First-principles data

In4GaAlAs6 (Cm, monoclinic), P = 3 GPa; DFT-r2SCAN; average volume per atom 25.4 Å^3/atom
MoCrSi2 (P21, monoclinic), biaxially strained by +1.6% in the (100) plane, cell otherwise fixed; DFT-r2SCAN (remark: doubtful); strain energy E_s 10.79 meV per atom
ordered Sc0.4In0.4Al0.2N (C2/m, monoclinic); DFT-PBE; electron effective mass m* 0.52 mₑ
AlGa2N3 (Imm2, orthorhombic); DFT-PBEsol; mass density 5.211 g/cm³; mean nearest-neighbour distance 1.909 Å; length of lattice vector a 3.154 Å; lattice parameter b 9.459 Å; lattice constant c 4.453 Å; mean bond length between the Al site and its 4 nearest neighbours 1.893 Å
Sc2InN3 (P-3m1, trigonal), cell parameters taken from Sc2GaN3; DFT-PBEsol; harmonic mean of the directional hole effective masses 0.381 mₑ
Ga5AlP3As3 (Pmm2, orthorhombic), uniaxial [001] strain of +2%; DFT-PBEsol; length of lattice vector a 3.904 Å; lattice parameter b 3.904 Å; lattice constant c 16.97 Å; mass density 4.452 g/cm³; mean nearest-neighbour distance 2.405 Å; min. Ga–1NN distance 2.378 Å
ZnSnN2 (Ima2), on the lattice of ZnGeN2; DFT (LDA); calculated E_g 0.00 eV
TaZn2 (Cmmm, orthorhombic), uniaxial [001] strain of +0.8%; DFT-PBEsol; density of states within about 0.2 eV of the Fermi energy 0.290 states/eV per atom; strain energy E_s 0.332 meV per atom; uniaxial stress σ (positive in tension) 0.981 GPa
VW3Si4 (Pmm2, orthorhombic); PET-OMAD-S (machine-learned potential) (remark: without LO-TO splitting); highest-frequency Γ mode without LO–TO splitting 444 cm⁻¹
ordered Ge0.5Si2Sn0.5C2 (P3m1, trigonal), (10-10) biaxial strain, ε = -1%; DFT-r2SCAN; calculated E_g 0.00 eV
ordered SnS1.5Se0.5 (P3m1, trigonal); DFT-PBE; harmonic mean of the directional hole effective masses 0.722 mₑ
Sr2ZrNbO6 (P4/mmm, tetragonal); SevenNet-0 (machine-learned potential); average volume per atom 14.3 Å^3/atom
HfZrMo2O8 (C222); DFT-PBE; length of lattice vector a 5.586 Å; lattice parameter b 10.56 Å; lattice constant c 5.588 Å; mass density 5.939 g/cm³; mean nearest-neighbour distance 2.037 Å
Hf2ZrGeO8 (P-4m2, tetragonal); DFT-PBEsol; average volume per atom 10.7 Å^3/atom
β-NiZn (Pm-3m, cubic); CHGNet 0.3.0 (machine-learned potential); average volume per atom 12.1 Å^3/atom; vs experimental value: volume 12.30 Å³/atom (diffraction)
NaCl-type WN; DFT-r2SCAN; average volume per atom 10.2 Å^3/atom; vs experimental value: WN (P-6m2): volume 10.23 Å³/atom (diffraction)